Simulation summary

With MACE-MPA-0 (machine-learned potential), we obtain for tetragonal Mn2STe (I-42d) (remark: not the ground state) a bulk elastic modulus of 38 GPa.
With LDA, we obtain for fcc Ti a bulk elastic modulus of 123 GPa. As measured, Ti (P63/mmc) has a bulk modulus of 101.3 GPa (298 K, ultrasonic sound velocities).
Calculations on Ta3W2Mo3 (Imm2) with EAM (force field) yield a bulk elastic modulus of 246 GPa.
Calculations on TaInF3 (Pm-3m) with MACE-MPA-0 (machine-learned potential) yield a bulk elastic modulus of 107 GPa.
With SevenNet-l3i5 (machine-learned potential), we obtain for tetragonal La5KS8 (I-4) a bulk elastic modulus of 64 GPa.
With r²SCAN, we obtain for tetragonal Cd4Cu3 (I4/mmm) a bulk elastic modulus of 87 GPa.
Calculations on tetragonal Ti5In4Al (P4/mmm) with MACE-MPA-0 (machine-learned potential) yield a bulk elastic modulus of 100 GPa.
Calculations on Mn2Fe3Pt3 (R3m) with MACE-MPA-0 (machine-learned potential) yield a bulk elastic modulus of 134 GPa.